* AlB2-type yttrium disilicide, +0.8% axial strain in the [0001] direction: DFT-LDA calculated band gap 0.0 eV [observed: unstrained YSi2 (phase not stated): band gap = 0 eV (metallic, no gap)]
* YScInN$_{3}$ (I4mm): DFT-LDA formation energy -1.6 eV per atom
* LaSeO$_{3}$F (P2$_{1}$/m): DFT (PBEsol) lowest optical phonon at the zone centre (negative if imaginary) 36.42 cm⁻¹
* silver tetrachloroaurate (AgAuCl$_{4}$) (C2/c), -2% biaxial strain parallel to (001): r²SCAN+D3(BJ)-ATM+SOC energy relative to the unstrained cell 1.106 meV/atom, mean in-plane stress, positive in tension -0.385 GPa
* Hf$_{2}$CrN$_{3}$ (Immm), -0.75% biaxial strain parallel to (001): OFR2 density of states within about 0.2 eV of the Fermi level 0.267 states/eV per atom, spin polarisation near the Fermi level -21.35 %, largest spin moment on one atom 2.631 μB
* NaTiPoTe (R-3m): r²SCAN+SOC density of states within about 0.2 eV of the Fermi level 0.492 states/eV per atom, largest spin moment on one atom 0.977 μB, largest orbital moment on one atom, in size 0.041 μB
* beryllium peroxide (BeO$_{2}$) (Pa-3): N12 volume 6 Å³ per atom
* cadmium hafnate (CdHfO$_{3}$) (R-3): DFT-LDA (remark: doubtful: it includes the strain energy of another functional's geometry) formation energy -2.9 eV per atom
* Be3HgS4 (Cmmm): DFT (PBEsol) volume 14 Å³ per atom
* Mg2ZnN2 (C2/m): HSE06 hybrid DFT calculated smallest direct gap 1.712 eV, shear modulus (Hill average) 46.77 GPa, Young's modulus (Hill average) 121.7 GPa, Poisson's ratio (Hill average) 0.301, longitudinal speed of sound in a polycrystal 6.811 km/s, transverse speed of sound in a polycrystal 3.635 km/s
* Zr2TiGeO8 (Pmmm): HSE06 hybrid DFT calculated band gap 2.8 eV
* Nb$_{3}$Rh (Fm-3m): DFT-LDA volume 16 Å³ per atom [observed: Nb3Rh (Pm-3n): volume = 16.73 Å³/atom (diffraction)]
* SrMgAl2Ge2 (P-3m1): SCAN formation energy -0.3 eV per atom
* MgCu2SiS4 (Pmn21), -2.4% biaxial strain in the (010) plane: SevenNet-l3i5 (machine-learned potential) volume 19 Å³ per atom [observed: unstrained MgCu2SiS4 (Pmn21): volume = 18.83 Å³/atom (293 K, diffraction)]
* Ba2V3O9 (P21), +2.25% uniaxial strain along [001]: PET-OMat-S (machine-learned potential) (remark: without LO-TO splitting) highest zone-center phonon frequency 885 cm⁻¹
* trizinc divanadate (Zn$_{3}$V$_{2}$O$_{8}$) (P-1): optB86b-vdW (remark: doubtful: it includes the strain energy of another functional's geometry) formation energy -2.1 eV per atom
* InGa$_{2}$P$_{2}$As (I-4m2): r2SCAN meta-GGA calculated smallest direct gap 1.172 eV
* NaPbSeCl (R3m): DD-r²SCANH calculated smallest direct gap 3.246 eV
* CdZn$_{3}$SeTe$_{3}$ (Amm2): PBEsol+D3(BJ) transverse speed of sound in a polycrystal 1.902 km/s, elastic Debye temperature 211.8 K
* In$_{3}$AlAs$_{3}$Sb (Pmm2), at 2 GPa: DFT (PBEsol) volume 27 Å³ per atom
* ScZrTi$_{2}$Sb$_{2}$ (I4mm): r2SCAN meta-GGA volume 21 Å³ per atom
* CsCu$_{2}$Cl$_{2}$I (P2$_{1}$/m): DFT (PBEsol) lowest optical phonon at the zone centre (negative if imaginary) 31.18 cm⁻¹, mean electronic relative permittivity 3.849, long-wavelength refractive index (mean over directions) 1.962
* Ca$_{2}$MnO$_{3}$ (Immm): r²SCAN+rVV10 net magnetic moment 0.6 μB per atom
* ordered Mg$_{0.25}$Hg$_{0.75}$S (P3m1), [1-100]–[0001] shear strain: +2.25%: DFT (PBEsol) (remark: without LO-TO splitting) highest zone-center phonon frequency 338 cm⁻¹
* Zr$_{4}$NiRu (I422): r2SCAN meta-GGA formation energy -0.3 eV per atom
* SiP (C2/m): rVV10 lowest optical phonon at the zone centre (negative if imaginary) 94.99 cm⁻¹
* WTi3N4 (Cmm2): r2SCAN meta-GGA density of states within about 0.2 eV of the Fermi level 0.426 states/eV per atom
* Mg2Ni3PdAl2 (I4mm): WC (remark: doubtful: it includes the strain energy of another functional's geometry) energy of mixing from MgNi2Al and MgPd2Al in the P4/mmm structure 11.10 meV/atom
* wurtzite carborundum, +1.6% biaxial strain parallel to (11-20): r²SCAN-L energy relative to the unstrained cell 8.768 meV/atom, mean in-plane stress, positive in tension 8.554 GPa
* anticotunnite dilithium oxide, -0.5% axial strain in the [010] direction: r2SCAN meta-GGA longest distance from O to its first shell of neighbours 2.071 Å, mean transverse strain 0.064 %
* Ba$_{3}$SrTa$_{2}$O$_{9}$ (P-3m1), +1% biaxial strain parallel to (0001): EV93 mean electronic relative permittivity 4.250, long-wavelength refractive index (mean over directions) 2.062, birefringence (extraordinary less ordinary index) -0.062
* CsRb$_{5}$Au$_{2}$Br$_{4}$ (C2/m), -0.5% biaxial strain parallel to (001): BEEF-vdW volume 47 Å³ per atom